Crystal  Symmetry  Case  Theory  Remark  Net magnetic moment [μB/atom]  lab value
Co4TiAl3  No. 229  on the lattice of Co4Al3Fe  DFT (LDA)  -  0.00  -
AlVTe4  -  ultrathin sheet  DFT-PBE  not the ground state  0.17  -
Fe8CN  No. 225  -  DFT-HSE06  -  2.33  -
Na3Mg3FeGe4  No. 186  -  DFT-PBE  -  0.15  -
Ni3Fe  R-3m  -2.4% uniaxial strain along [0001]  DFT-PBEsol  -  1.09  unstrained Ni3Fe (Pm-3m): saturation moment per atom = 1.183 μB (magnetic induction)
Fe2Te3  No. 163  -  DFT-PBEsol  -  0.41  -
Mn2Co4GeSb  R-3m  -  DFT-PBE  -  1.37  -
FeCoPd  P3m1  -2% uniaxial strain along [0001]  DFT-PBEsol  -  1.57  -
BiVAs2Cl2  P-6m2  -  PBE+D3(BJ)  -  0.15  -
RbFeF4  P4/mmm  +3% biaxial strain in the (001) plane  DFT-HSE06  -  0.00  -
Mn2Pb3O8  C2  -  DFT-r2SCAN  -  0.31  -
Li2Mn2CoO8  No. 12  -2% biaxial strain in the (001) plane  DFT-PBEsol  doubtful  0.23  -
TiIrCoAl  No. 47  -  LDA (VWN)  -  0.16  -
Fe3NiB4  No. 44  -3% uniaxial strain along [001]  DFT-PBEsol  -  0.41  -
LiVSe2  No. 166  at 4 GPa  DFT-PBEsol  -  0.50  -
L10 PtFe  No. 123  -  r²SCAN+rVV10  -  1.77  net moment = 1.7 μB/atom